Benchmark for HgC4N2H4Br2 (C2/m)

Volume
- calculated, r2SCAN+rVV10: 14.08 Å³/atom
- calculated, r2SCAN+D4: 14.34 Å³/atom
- calculated, PBEsol: 14.54 Å³/atom
- measured: 14.24 Å³/atom (100 K, diffraction)